## LiPd2F5 (lithium palladium fluoride) (C222_1, no. 20)
r2SCAN results
largest atomic moment: 1.38 μB
magnetisation: 0.00 T
lead of parallel spins over the best other order: -78.6 meV per magnetic atom

## BaEu2B2O6 (C2, no. 5)
r2SCAN results
largest atomic moment: 6.69 μB
magnetisation: 0.95 T
lead of parallel spins over the best other order: 2 meV per magnetic atom

## CrMo2O6 (chromium molybdenum oxide) (P4_2/mnm, no. 136)
PBE results
largest atomic moment: 1.98 μB
magnetisation: 0.00 T
size of the spin polarisation at Fermi level: 0.0 %
lead of parallel spins over the best other order: -15 meV per magnetic atom

## MnCsSbSe3 (Cmc2_1, no. 36)
r²SCAN+rVV10 results
largest atomic moment: 4.20 μB
magnetisation: 0.00 T
lead of parallel spins over the best other order: -51 meV per magnetic atom

## Cs3SnCl (cesium tin chloride) (P6_3/mmc, no. 194)
PBE results
largest atomic moment: 1.26 μB
magnetisation: 0.09 T
size of the spin polarisation at Fermi level: 100 %
lead of parallel spins over the best other order: 20 meV per magnetic atom

## MgMnO3 (magnesium manganese oxide) (Pnma, no. 62)
PBE results
largest atomic moment: 2.30 μB
magnetisation: 0.00 T
lead of parallel spins over the best other order: -47 meV per magnetic atom
expt.: MgMnO3 (R-3): ordered moment 2.527 μB (for Mn, 3 K, powder neutron diffraction)

## Ac2CuO4 (actinium copper oxide) (I4/mmm, no. 139)
HSE06 results
largest atomic moment: 0.68 μB
magnetisation: 0.00 T

## Cs2CoMn2S4 (cesium cobalt manganese sulfide) (I-42d, no. 122)
r2SCAN results
remark: the magnetic order is undecided
largest atomic moment: 4.12 μB
magnetisation: 0.35 T
lead of parallel spins over the best other order: -209 meV per magnetic atom